Within DFT-r2SCAN, CaVSiO5 in No. 14 is found to have a total magnetic moment per atom of 0.00 μ_B/atom.

Within r²SCAN+U, CuGaCrO4 (copper gallium chromium oxide) in No. 74 is found to have a density of 5.78 g/cc and a ΔE vs. competing phases of 2 meV per atom.

MgMoF8 (magnesium molybdenum fluoride) in No. 2 was studied in r²SCAN+rVV10, where its density equals 3.64 g/cc, its ΔE vs. competing phases equals 38 meV per atom and its E_coh equals 4.51 eV per atom.

Within r²SCAN+U, Fe2O3 (iron oxide) in No. 12 is found to have a cell volume per atom of 11.0 Å³/atom. In the lab, Fe2O3 (R-3c) shows a volume of 10.04 Å³/atom (diffraction).

The (101) surface plane of PbZn2O4 (lead zinc oxide) in No. 74 was studied in DFT-r2SCAN, where its valence band maximum below the vacuum level equals 5.81 eV.

Within r²SCAN+U+rVV10, Sb2O2(C2O4) in C2/m is found to have a cell volume per atom of 14.6 Å³/atom.

ZnHfMoO6 (zinc hafnium molybdenum oxide) in No. 30 was studied in DFT-r2SCAN, where its total magnetic moment per atom equals 0.00 μ_B/atom.

Within r²SCAN+rVV10, Mn2C (manganese carbide) in No. 58 is found to have a cell volume per atom of 10.4 Å³/atom.